DFT results

Formula, Space group, System, Theory, Remark, Result, experimental value
tetragonal lithium tetrabromozincate, P-42m, -, DSH, -, theoretical minimum direct band gap 6.777 eV, -
hexagonal nickel(IV) oxide, P6_3mc, (0001) in-plane biaxial strain of +0.75%, HSE06+D3, -, lattice parameter a 2.781 Å; ρ 4.950 g cm⁻³; mean NN distance 1.852 Å; shortest center-to-vertex distance in the Ni coordination polyhedron 1.852 Å; maximum distance from Ni to its first-shell neighbors 1.852 Å; out-of-plane strain ε⊥ for the (0001) orientation -0.569 %, -
SrCa5Sb3At3, Cm, at 6 GPa, r²SCAN, -, lowest q = 0 optical phonon frequency ν_opt (minus sign if imaginary) 51.72 1/cm; mean high-frequency relative permittivity 7.159; polarization-averaged long-wavelength refractive index 2.676, -
Au2AgGa, I4/mmm, -, PET-OMat-S (machine-learned potential), doubtful: it relaxed to a cell whose proportions differ from the given one's by over 8%; without LO-TO splitting, ω_max(Γ) 137 1/cm, -
half-Heusler HfIrBi, F-43m, -, r2SCAN-L, -, average volume per atom 22.3 Å3/atom, -
tetragonal Cs4NaLi3Se4, I-42m, -, PET-OMAD-S+D3(BJ) (machine-learned potential), -, ΔHf -1.25 eV/atom, -
antiperovskite Na3OI, -, -, HSE06+BSE, -, lowest direct exciton binding energy 0.496 eV; lowest optically allowed excitonic transition energy 2.948 eV; n(589 nm) with excitonic effects 2.152, -
monoclinic GaAlB2As4, Cm, -, r²SCAN, -, harmonic mean of the directional hole effective masses 0.200 m₀, -
tetragonal V8Ir, I4/mmm, -, HSEsol, -, average DOS within approximately ±0.2 eV of the Fermi level 0.798 states/eV per atom, -
cubic Li4AuCl3, Pm-3m, -, PET-MAD-S 1.6 (machine-learned potential), without LO-TO splitting, ω_max(Γ) 306 1/cm, -
MgZnSeS, P1, -, HSE06, -, average volume per atom 22.4 Å3/atom, -
tetragonal Rb2InBr5, P4/mmm, -, r²SCAN, -, electron band mass 0.49 m₀, -
tetragonal CaGaN, P4_2/mmc, -, r²SCAN, -, average volume per atom 16.8 Å3/atom, CaGaN (P4/nmm): volume = 16.05 Å³/atom (diffraction)
PbSb2O6-type CaSb2O6, P-31m, -3% biaxial strain in the (0001) plane, GGA-PBEsol, -, "lowest q = 0 optical phonon frequency ν_opt (minus sign if imaginary) 130.8 1/cm; directionally averaged lattice thermal conductivity κL at 300 K 10.76 W/m·K; κL (⊥ c, 300 K) 13.06 W/m·K; lattice thermal conductivity κL along c at 300 K 6.153 W/m·K; average κL at 300 K (isotopically pure) 10.86 W/m·K", -
Ni2CuAl4, I4/mmm, -, SevenNet-l3i5 (machine-learned potential), -, K0 143 GPa, -
trigonal GeSi5C5Sn, P3m1, (0001) in-plane biaxial strain of +0.8%, TM, -, theoretical Eg 0.00 eV, -
orthorhombic ordered Sn0.1Ge0.3Si0.6, Imm2, (100) in-plane biaxial strain of +3%, r²SCAN, -, energy difference ΔE with respect to the unstrained lattice 22.57 meV per atom; average in-plane stress (tensile positive) 5.215 GPa, -
Hf2Au3Li, P4mm, -, LDA, -, average DOS within approximately ±0.2 eV of the Fermi level 0.521 states/eV per atom, -
cubic gallium bismide, Fm-3m, -, PBEsol+D3(BJ), -, average DOS within approximately ±0.2 eV of the Fermi level 0.537 states/eV per atom; avg. Fermi velocity vF 12.88 10⁵ m/s, -
Ta5Co, P4/mmm, -, PET-OMat-S (machine-learned potential), -, average volume per atom 16.9 Å3/atom, -
tetragonal AgCd2AlSe4, I-42m, -, MN15, -, average volume per atom 26.3 Å3/atom, -
monoclinic SrThBr6, C2/m, in the CaThBr6 lattice, HSE06+D3(BJ), without LO-TO splitting, ω_max(Γ) 208 1/cm, -
orthorhombic ordered Mg0.25Hg0.75Te, Amm2, in the CdHg3Te4 lattice, revPBE0, -, theoretical Eg 1.10 eV, -
WSSe, R3m, +1.5% biaxial strain in the (0001) plane, rev-vdW-DF2, -, lowest q = 0 optical phonon frequency ν_opt (minus sign if imaginary) 197.4 1/cm, -
rhombohedral TiSiC2, R3m, -, r²SCAN, -, electron band mass 0.79 m₀, -
rhombohedral In5Ga2P5As2, R3m, under 1 GPa pressure, mTASK, -, theoretical minimum direct band gap 1.177 eV, -
SmYO2Br2, Imma, -, HSE06, doubtful: it relaxed to a cell whose proportions differ from the given one's by over 8%, harmonic mean of the directional hole effective masses 0.958 m₀; largest single-site spin moment (m_max) 4.888 Bohr magnetons; ΔE_mix vs. P4/nmm SmOBr and P4/nmm YOBr 1.491 meV per atom, -
orthorhombic HfRhPtAu, Pmmm, -, PET-OMAD-S (machine-learned potential), -, ΔHf -0.85 eV/atom, -
RhGe2, I4/mcm, -, HISS, without LO-TO splitting, ω_max(Γ) 295 1/cm, -
cubic indium mononitride, F-43m, (001) in-plane biaxial strain of -0.8%, vdW-DF2, -, average volume per atom 17.0 Å3/atom, unstrained InN (P63mc): volume = 15.39 Å³/atom (diffraction)
trigonal sodium hexafluorozirconate(IV), P-31m, -, r2SCAN+D3(BJ), -, low-frequency dielectric constant 5.8, -
hexagonal La2PtZnSi2, P-6m2, -, GGA-PBEsol, -, resistivity–mean free path product in the basal plane 16.04 10⁻¹⁶ Ω m²; Hill-averaged Poisson ratio 0.296; polycrystalline longitudinal sound velocity 4.471 km/s; polycrystalline shear wave velocity 2.406 km/s; elastic Debye temperature θD 286.2 K, -